Al4 B1 Ga1 N6 (Cm); LDA; volume 9.6 Å³ per atom
TaWC2 (R-3m), +2.4% uniaxial strain along [1-100], other dimensions held; rev-vdW-DF2; theoretical energy band gap 0.00 eV
As1 B2 Ga1 N2 (P3m1), at 5 GPa; PET-OMat-S (machine-learned potential); volume 10.3 Å³ per atom
kalsilite (KAlSiO4) (P6_3); SCAN; ΔE_f -3.10 eV per atom; vs measured: formation enthalpy -2114.5 kJ/mol, or -3.1308 eV/atom (kalsilite, 298 K)
B32 LiAl; PBE; near-Fermi-level density of states (DOS, window half-width ≈ 0.2 eV) 0.179 states/eV per atom; ⟨v_F⟩ 5.535 10⁵ m/s
ordered Sn0.2Si0.8C (R3m); r²SCAN; theoretical lowest direct bandgap 2.927 eV
O12 Sb5 Sc1 (R-3m); PBEsol; volume 13.2 Å³ per atom
NaTaO3 (R-3); PBEsol; volume 12.8 Å³ per atom; vs measured: NaTaO3 (Pnma): volume 12.54 Å³/atom (diffraction)